Calculated properties

Q: What does the learned potential PET-OMATPES, at its own relaxed structure and not DFT's give for MnCu3O5 [Cmcm, No. 63]?
A: The V0 (MLIP-relaxed structure) is 9.44 Å³/atom, the MLIP formation energy (MLIP-relaxed structures) is -1.054 eV per atom and the ΔE_MLIP vs. competing phases (all phases MLIP-relaxed) is 116 meV/atom.

Q: What does the learned potential PET-MAD, at its own relaxed structure and not DFT's give for Rh16Th6Si7 [Fm-3m, No. 225]?
A: The V0 (MLIP-relaxed structure) is 16.58 Å³/atom, the MLIP formation energy (MLIP-relaxed structures) is -0.985 eV per atom and the ΔE_MLIP vs. competing phases (all phases MLIP-relaxed) is 99 meV/atom.

Task: estimate the the learned potential PET-OMATPES, at its own relaxed structure and not DFT's result for FeMn5MoB2 [Pmmn, No. 59].
Answer: V0 (MLIP-relaxed structure) 11.35 Å³/atom, MLIP formation energy (MLIP-relaxed structures) -0.170 eV per atom and ΔE_MLIP vs. competing phases (all phases MLIP-relaxed) 89 meV/atom

Task: estimate the the learned potential PET-MAD, at its own relaxed structure and not DFT's result for TaPbBO5 [Cmcm, No. 63].
Answer: V0 (MLIP-relaxed structure) 14.66 Å³/atom, MLIP formation energy (MLIP-relaxed structures) -2.409 eV per atom and ΔE_MLIP vs. competing phases (all phases MLIP-relaxed) 157 meV/atom

Q: What does the learned potential PET-OMATPES, at its own relaxed structure and not DFT's give for PtFeNa3O5 [C2/m, No. 12]?
A: The V0 (MLIP-relaxed structure) is 11.01 Å³/atom, the MLIP formation energy (MLIP-relaxed structures) is -1.437 eV per atom and the ΔE_MLIP vs. competing phases (all phases MLIP-relaxed) is 38 meV/atom.

Task: estimate the the learned potential PET-OMat, at its own relaxed structure and not DFT's result for InAu6Tb [Fm-3m, No. 225].
Answer: V0 (MLIP-relaxed structure) 19.69 Å³/atom, MLIP formation energy (MLIP-relaxed structures) -0.294 eV per atom and ΔE_MLIP vs. competing phases (all phases MLIP-relaxed) 151 meV/atom

Task: estimate the the learned potential PET-OMATPES, at its own relaxed structure and not DFT's result for Ti7Ni14Si8 [Fm-3m].
Answer: V0 (MLIP-relaxed structure) 12.46 Å³/atom, MLIP formation energy (MLIP-relaxed structures) -0.478 eV per atom and ΔE_MLIP vs. competing phases (all phases MLIP-relaxed) 267 meV/atom

Q: What does the learned potential PET-OMATPES, at its own relaxed structure and not DFT's give for Mo4FeN7 [P-3, No. 147]?
A: The V0 (MLIP-relaxed structure) is 11.93 Å³/atom, the MLIP formation energy (MLIP-relaxed structures) is -0.227 eV per atom and the ΔE_MLIP vs. competing phases (all phases MLIP-relaxed) is 219 meV/atom.

Q: What does the learned potential PET-OMATPES, at its own relaxed structure and not DFT's give for PdCo2F6 [P-31m, No. 162]?
A: The V0 (MLIP-relaxed structure) is 12.14 Å³/atom, the MLIP formation energy (MLIP-relaxed structures) is -1.947 eV per atom and the ΔE_MLIP vs. competing phases (all phases MLIP-relaxed) is 15 meV/atom.

Q: What does the learned potential PET-MAD, at its own relaxed structure and not DFT's give for HfWSe [P4/nmm]?
A: The V0 (MLIP-relaxed structure) is 19.74 Å³/atom, the MLIP formation energy (MLIP-relaxed structures) is -0.727 eV per atom and the ΔE_MLIP vs. competing phases (all phases MLIP-relaxed) is 140 meV/atom.

Q: What does the learned potential PET-MAD, at its own relaxed structure and not DFT's give for CuMgK2H6 [Fm-3m, No. 225]?
A: The V0 (MLIP-relaxed structure) is 11.45 Å³/atom, the MLIP formation energy (MLIP-relaxed structures) is -0.148 eV per atom and the ΔE_MLIP vs. competing phases (all phases MLIP-relaxed) is 114 meV/atom.

Q: What does the learned potential PET-MAD, at its own relaxed structure and not DFT's give for MoGeSb [Immm, No. 71]?
A: The V0 (MLIP-relaxed structure) is 19.04 Å³/atom, the MLIP formation energy (MLIP-relaxed structures) is -0.004 eV per atom and the ΔE_MLIP vs. competing phases (all phases MLIP-relaxed) is 93 meV/atom.

Q: What does the learned potential PET-MAD, at its own relaxed structure and not DFT's give for Re2Ti3Si3 [P63/mcm, No. 193]?
A: The V0 (MLIP-relaxed structure) is 14.61 Å³/atom, the MLIP formation energy (MLIP-relaxed structures) is -0.661 eV per atom and the ΔE_MLIP vs. competing phases (all phases MLIP-relaxed) is 136 meV/atom.

Task: estimate the the learned potential PET-MAD, at its own relaxed structure and not DFT's result for PtMgNaH6 [F-43m, No. 216].
Answer: V0 (MLIP-relaxed structure) 9.22 Å³/atom, MLIP formation energy (MLIP-relaxed structures) -0.301 eV per atom and ΔE_MLIP vs. competing phases (all phases MLIP-relaxed) 67 meV/atom

Q: What does the learned potential PET-MAD, at its own relaxed structure and not DFT's give for BaRbC6I [P3m1, No. 156]?
A: The V0 (MLIP-relaxed structure) is 19.17 Å³/atom, the MLIP formation energy (MLIP-relaxed structures) is -0.451 eV per atom and the ΔE_MLIP vs. competing phases (all phases MLIP-relaxed) is 59 meV/atom.

Task: estimate the the learned potential PET-MAD, at its own relaxed structure and not DFT's result for Ti2LaRbO6 [Amm2, No. 38].
Answer: V0 (MLIP-relaxed structure) 12.23 Å³/atom, MLIP formation energy (MLIP-relaxed structures) -3.321 eV per atom and ΔE_MLIP vs. competing phases (all phases MLIP-relaxed) 6 meV/atom

Task: estimate the the learned potential PET-MAD, at its own relaxed structure and not DFT's result for Au5CaCs3 [I4/mcm, No. 140].
Answer: V0 (MLIP-relaxed structure) 38.46 Å³/atom, MLIP formation energy (MLIP-relaxed structures) -0.244 eV per atom and ΔE_MLIP vs. competing phases (all phases MLIP-relaxed) 239 meV/atom

In the lab, Mo2Cs3Cl9 (P63/mmc) shows a volume of 29.37 Å³/atom (diffraction).
Task: estimate the the learned potential PET-OMATPES, at its own relaxed structure and not DFT's result for Mo2Cs3Cl9 [R3m, No. 160].
Answer: V0 (MLIP-relaxed structure) 29.88 Å³/atom, MLIP formation energy (MLIP-relaxed structures) -1.731 eV per atom and ΔE_MLIP vs. competing phases (all phases MLIP-relaxed) 6 meV/atom

Q: What does the learned potential PET-OMat, at its own relaxed structure and not DFT's give for Rh6NdKB2 [Fm-3m, No. 225]?
A: The V0 (MLIP-relaxed structure) is 15.41 Å³/atom, the MLIP formation energy (MLIP-relaxed structures) is -0.185 eV per atom and the ΔE_MLIP vs. competing phases (all phases MLIP-relaxed) is 254 meV/atom.

Task: estimate the the learned potential PET-MAD, at its own relaxed structure and not DFT's result for Os2Hf2SiH5 [I4mm, No. 107].
Answer: V0 (MLIP-relaxed structure) 9.29 Å³/atom, MLIP formation energy (MLIP-relaxed structures) -0.300 eV per atom and ΔE_MLIP vs. competing phases (all phases MLIP-relaxed) 146 meV/atom